DFT results

Compound  Symmetry  System  Functional  Remark  Result  expt.
GaSe  -  sheet, -1% biaxial strain in its plane  revPBE  -  calculated direct gap Eg,dir 2.589 eV  -
tetragonal lead titanate  -  (100) plane strained biaxially by -1.5%  PBE0  -  calculated band gap Eg 3.51 eV  -
AlGa₃NSb₃  #156  -  PBE  -  density 5.000 g/cm3; avg. NN distance rNN 2.427 Å; cell length a 4.149 Å; unit-cell parameter c 13.71 Å; ⟨d⟩ from the N site to its 4 NNs 2.311 Å  -
W3Mo5N8  C2/m  +2% uniaxial strain along [001], other dimensions held  PBEsol  -  D(E) averaged from about 0.4 eV below to about 0.4 eV above EF 0.452 states/eV per atom; strain energy 7.285 meV per atom; axial stress under uniaxial loading (tensile positive) 11.69 GPa  -
Os₂ThSi₂  #139  -  r2SCAN  -  frequency of the lowest Γ-point optical mode (negative values denote imaginary frequencies) 96.33 cm-1  -
AlCuSb₂P₂  #5  -  MACE-MPA-0 (machine-learned potential)  -  cell volume per atom 21.7 Å3/atom  -
Ge5SiN8  R-3m  -  PBEsol  -  cell volume per atom 9.7 Å3/atom  -
TaWMoP3  P-6m2  -  PBEsol  -  D(E) averaged from about 0.4 eV below to about 0.4 eV above EF 0.406 states/eV per atom  -
paraelectric lithium niobate  -  -  PBEsol  -  cell volume per atom 10.6 Å3/atom  volume = 10.29 Å³/atom (diffraction)
Ag₃LiCl₄  #215  (001) plane strained biaxially by -2%  PBE  -  strain energy 0.958 meV per atom; average in-plane stress (σxx + σyy)/2 (tensile > 0) -0.272 GPa  -
Al3InN4  Pm-3m  -2% uniaxial strain along [110]  LDA  -  strain energy 5.666 meV per atom; axial stress under uniaxial loading (tensile positive) -9.642 GPa  -
Co₂SrO₃  #65  ↑↓↑↓ spin stacking of (001) planes  PBE  doubtful  largest on-site spin moment 1.586 μB  -
AlCu  P-6m2  +2% uniaxial strain along [1-100]  PBEsol  -  D(E) averaged from about 0.2 eV below to about 0.2 eV above EF 0.248 states/eV per atom; mean Fermi velocity ⟨vF⟩ 8.317 10⁵ m/s; strain energy 1.279 meV per atom; axial stress under uniaxial loading (tensile positive) 2.008 GPa  -
PbSn  #225  with the lattice vectors of SnSb  PBEsol  -  avg. NN distance rNN 3.046 Å; ⟨d⟩ from the Pb site to its 6 NNs 3.046 Å  -
tetragonal zirconium oxysulfide  #129  -3% [110] uniaxial strain  GW (G₀W₀@PBE)  -  calculated direct gap Eg,dir 1.538 eV  -
ZrS₂ (zirconium disulfide)  #29  -  PET-MAD-S 1.6 (machine-learned potential)  -  cell volume per atom 20.2 Å3/atom  -